DFT results

wurtzite-derived Zn₃MoN₄, -3% (001) biaxial strain, out-of-plane dimension fixed / r2SCAN0 / computed min. direct gap 4.564 eV
rhombohedral Li₂LuO₆Cl [R3̄], under 8 GPa pressure / HSE06 / computed min. direct gap 4.232 eV
tetragonal MgZnSi₂N₄ [I4̄] / rMGGAC / computed min. direct gap 4.326 eV
rhombohedral AlN [R3m] / vdW-DF-C09 / computed min. direct gap 4.398 eV; vs measured: AlN (F-43m): smallest direct gap = 5.93 eV (film, spectroscopic ellipsometry)
tetragonal Cd₂ZnS₂Te [I4̄m2] / HSE06 / computed min. direct gap 1.520 eV
monoclinic Mg₄CdZnO₆ [P2/m] / PBEsol / computed min. direct gap 2.548 eV
monoclinic ordered Sr₀.₂Ca₀.₈O [C2/m], biaxially strained by -0.8% in the (001) plane / PBEsol+D3(BJ) / computed min. direct gap 3.680 eV
rhombohedral InAl₄AsSb₄ [R3m] / r2SCAN / computed min. direct gap 0.819 eV
Ga2Al4N3As3 [Pmm2] / HSE06 (remark: doubtful) / computed min. direct gap 0.392 eV
Al5As4Sb [R3m] / HSE06 / computed min. direct gap 1.548 eV
rhombohedral La₂CaTiO₆ [R3̄] / HSE06 / computed min. direct gap 5.070 eV
monoclinic AlGaTe₃ [Cc], biaxially strained by +1% in the (100) plane / HSE06 / computed min. direct gap 1.404 eV / energy difference ΔE with respect to the unstrained lattice 1.056 meV/atom / mean in-plane stress σ∥ (positive = tensile) 0.505 GPa
SrCaZr2N4 [P4mm] / HSE06 / computed min. direct gap 2.440 eV
KH3N3C3O3Cl [R3m] / r2SCAN / computed min. direct gap 5.273 eV
orthorhombic Bi₂Se₂Te [Immm] / r2SCAN / computed min. direct gap 0.657 eV; vs measured: Bi2Se2Te (alloy, R-3m): band gap = 0.25 eV (ARPES at 10-80 K)
orthorhombic ordered AlP₀.₇₅Sb₀.₂₅ [Amm2], -2.4% uniaxial deformation along [100] / HSE06 / computed min. direct gap 0.897 eV
PbZn3Se4 [R3m] / PBEsol+D3(BJ) / computed min. direct gap 1.115 eV
rhombohedral TlScF₆ [R3̄], +1.2% uniaxial deformation along [0001] / HSE06 / computed min. direct gap 6.282 eV
antiperovskite Mg₃NBi, under 20 GPa pressure / HSE06 / computed min. direct gap 1.616 eV
tetragonal KNa₂PO₄ [I4̄2m] / PBEsol / computed min. direct gap 4.523 eV
trigonal KCaBiI₆ [P312], biaxially strained by -0.8% in the (0001) plane / HSE06 / computed min. direct gap 3.685 eV
In2S3 [Imm2], -1% uniaxial strain along [100] / PBEsol+D3(BJ) / computed min. direct gap 0.730 eV; vs measured: unstrained In2S3 (β, I41/amd): smallest direct gap = 2.03 eV (300 K, optical)
tetragonal NaBeP [P4/nmm] / HSE06 / computed min. direct gap 2.309 eV / reciprocal of the direction-averaged inverse hole effective mass 0.370 m₀
Cd3HgS2Te2 [P3m1], at 6 GPa / HSE06 / computed min. direct gap 0.603 eV
trigonal NaGeP [P3m1] / M06-2X / computed min. direct gap 4.484 eV
tetragonal AlB₂P₂As [I4̄m2], biaxially strained by +1% in the (001) plane / HSE06 / computed min. direct gap 1.460 eV
tetragonal Ba₂Sr₂P₂O [I4/mmm], +2% (001) biaxial strain, out-of-plane dimension fixed / r2SCAN / computed min. direct gap 1.003 eV
monoclinic YP₅ [P2₁/m], +1.6% uniaxial deformation along [010], cell otherwise fixed / HSE06 / computed min. direct gap 1.347 eV / energy difference ΔE with respect to the unstrained lattice 2.875 meV/atom / uniaxial normal stress (compression negative) 2.825 GPa
rhombohedral TeS₂ [R3̄m], biaxially strained by -2% in the (0001) plane / HSE06+D3 / computed min. direct gap 1.185 eV / energy difference ΔE with respect to the unstrained lattice 7.627 meV/atom / mean in-plane stress σ∥ (positive = tensile) -2.570 GPa
monoclinic SrO₂ [C2/c], biaxially strained by -1.5% in the (001) plane / PBEsol / computed min. direct gap 3.240 eV
triclinic Hg₂AsI₂ [P1̄] / HSE06+D3(BJ) / computed min. direct gap 2.475 eV
tetragonal ordered In₀.₂Al₀.₈P [I4̄m2] / PBEsol / computed min. direct gap 1.432 eV